First-principles data

epsilon-indium monoselenide, +1.2% isotropic strain within the (0001) plane
functional: r²SCANh
computed smallest direct gap: 1.044 eV
measured: unstrained InSe (P-6m2): band gap = 1.31 eV (4 K, near-band-edge photoluminescence peak)

InAg$_{2}$Bi (space group Pm), P = 8 GPa
functional: PBEsol
lowest optical phonon at the zone centre (negative if imaginary): 59.34 cm⁻¹